Computed values

When ordered SrHf0.5Ti0.5O3 (space group P4/mmm) is calculated with MACE-MPA-0 (machine-learned potential), the elastic stiffness constant C44 is 92.02 GPa.
When ordered In0.5Ga0.5P0.5Sb0.5 (space group Pmm2) (-2.4% biaxial strain in the (100) plane) is calculated with PBE, the maximum first-shell Sb–neighbour separation r_max is 2.778 Å and the lattice strain Δd/d0 of the (100) planes is 1.643 %.
Experimentally, unstrained Ca3PbO (Pm-3m) has a volume of 22.77 Å³/atom (diffraction). When antiperovskite Ca3PbO (-1% uniaxial strain along [110]) is calculated with MACE-MPA-0 (machine-learned potential), the mean atomic volume is 23 A^3/atom.
When W4BTe (space group I-4m2) is calculated with r2SCAN+rVV10, the electronic DOS in a window of about ±0.2 eV centered on the Fermi energy is 0.974 states/eV per atom.
We ran r2SCAN on Ta4Ru2N3 (space group C2/m) (+1.5% biaxial strain in the (001) plane, other dimensions held) and found that its electronic DOS in a window of about ±0.2 eV centered on the Fermi energy is 0.559 states/eV per atom, its strain-induced change in total energy is 10.56 meV per atom and its average in-plane normal stress (+ tensile, − compressive) is 8.878 GPa.
We ran rSCAN on fluorite-type CoSi2 (space group Fm-3m) (-1.5% biaxial strain in the (111) plane) and found that its electronic DOS in a window of about ±0.2 eV centered on the Fermi energy is 0.315 states/eV per atom and its average electron speed at the Fermi level is 8.023 10⁵ m/s.
We ran PBEsol on ordered W0.75Mo0.25Ge0.25Si1.75 (space group Imm2) (+1.2% biaxial strain in the (001) plane) and found that its maximum first-shell W–neighbour separation r_max is 2.672 Å and its lattice strain Δd/d0 of the (001) planes is -0.418 %.
When HfZr2CN2 (space group C2) is calculated with PET-OMat-S (machine-learned potential), the mean atomic volume is 12 A^3/atom.